Simulation summary

| formula | symmetry | case | method | remark | result | measured |
|---|---|---|---|---|---|---|
| Ge2ZrSnO6 | R3m | 6 GPa | DFT-LDA | - | calculated smallest direct gap 2.700 eV | - |
| Hg3S2Te | C2 | - | GW (G0W0@PBE) | - | calculated smallest direct gap 1.192 eV | - |
| Ba2CaWO6 | Fm-3m | - | r²SCAN | - | calculated smallest direct gap 3.003 eV | Ba2CaWO6 (I4/m): band gap 3.6 eV (powder, diffuse reflectance) |
| SrSc2TiO6 | R32 | - | HSE | - | calculated smallest direct gap 3.616 eV | - |
| ordered Ge0.6Si0.4 | R-3m | under biaxial strain of +2.4% in the (0001) plane, other dimensions fixed | GGA-PBEsol | - | calculated smallest direct gap 0.226 eV | - |
| LaLi2InO4 | C2/m | 10 GPa | PBE0@PBE | - | calculated smallest direct gap 5.316 eV | - |
| alpha-SnO | P4/nmm | under biaxial strain of +1.6% in the (100) plane, other dimensions fixed | DFT-LDA | - | calculated smallest direct gap 1.961 eV | unstrained SnO (P4/nmm): smallest direct gap 2.5 eV |
| LiCuIBr | P3m1 | - | HSE | - | calculated smallest direct gap 3.295 eV | - |
| BaSrTi2O6 | Fm-3m | +3% uniaxial strain along [111], other dimensions held | GGA-PBE | - | calculated smallest direct gap 1.700 eV | BaSrTi2O6 (alloy, Pm-3m): smallest direct gap 3.96 eV (film, optical transmittance) |
| TiSiO4 | Cmmm | using the SnSiO4 cell parameters | PW91 | - | calculated smallest direct gap 1.019 eV | - |
| In2GaAlN4 | P3m1 | at 6 GPa | revPBE | - | calculated smallest direct gap 0.709 eV | - |
| Zn2Hg2S3Se | Pmm2 | +1.6% axial strain along [100] at fixed cross-section | GGA-PBE | - | calculated smallest direct gap 0.205 eV | - |
| antifluorite Li2Se | - | - | HSE06@PBE | - | calculated smallest direct gap 4.352 eV | - |
| ordered W0.5Mo0.5O3 | P4cc | -1.6% (001) biaxial strain | HSE06@PBE | - | calculated smallest direct gap 2.589 eV | - |
| YSc2InN4 | P4mm | 7.5 GPa | GW (G0W0@PBE) | - | calculated smallest direct gap 1.124 eV | - |
| ordered Zr0.5Ti0.5O2 | Cmmm | uniaxial [001] strain of -0.75% | HSE | - | calculated smallest direct gap 3.802 eV | unstrained Zr0.5Ti0.5O2 (alloy, Pbcn): band gap 3.65 eV (diffuse reflectance at room temperature) |
| ordered Ge0.375Si0.625 | Pmm2 | +4.5% (001) biaxial strain | GFN1-xTB (tight binding) | doubtful: the gap is so narrow that the bands may be crossed or inverted | calculated smallest direct gap 0.050 eV | - |
| HfSiO4 | Pmn21 | on the lattice of GeSiO4 | GGA-PBE | - | calculated smallest direct gap 2.667 eV | - |
| cubic LaAlO3 | Pm-3m | - | PBEsol+SOC | - | calculated smallest direct gap 3.435 eV | LaAlO3 (perovskite, R-3c): band gap 5.6 eV |
| SnCO4 | I-4 | - | HSE06@PBE | - | calculated smallest direct gap 4.871 eV | - |
| TlGaSeTe | Fmmm | - | HSE06@PBE | - | calculated smallest direct gap 0.639 eV | - |
| GaBNP | P3m1 | - | GW (G0W0@PBEsol) | - | calculated smallest direct gap 1.507 eV | - |
| tausonite (SrTiO3) | - | - | HSE03 | - | calculated smallest direct gap 3.482 eV | smallest direct gap 3.75 eV (perovskite, ellipsometry) |
| SnWO5 | I4mm | - | HSE06@PBE | - | calculated smallest direct gap 3.979 eV | - |
| CaSO4 | F-43m | - | HSE | - | calculated smallest direct gap 6.636 eV | - |
| ordered MoS0.5Se1.5 | P3m1 | uniaxial [0001] strain of +1.2% | GGA-PBEsol | - | calculated smallest direct gap 0.963 eV | - |
| SrMnSbF | P4/nmm | +1.5% (001) biaxial strain | HSEsol | - | calculated smallest direct gap 1.654 eV; largest atomic spin magnetic moment 4.288 μB | - |
| CsCl | Pm-3m | - | HSE06@PBE | - | calculated smallest direct gap 6.535 eV | band gap 8.3 eV |
| antifluorite Rb2S | Fm-3m | - | WC | - | calculated smallest direct gap 2.311 eV | - |
| Sc2Ge2Te5 | P-3m1 | [1-100]–[0001] shear strain: +4.5% | rev-vdW-DF2 | - | calculated smallest direct gap 0.742 eV | - |
| TiSn3O8 | C222 | - | HSE | - | calculated smallest direct gap 4.036 eV | - |
| WMoS3Se | - | nanosheet, uniaxially strained in-plane by +1.6%, normal to a shortest lattice vector, remaining dimensions unchanged | DFT-LDA | - | calculated smallest direct gap 1.564 eV | - |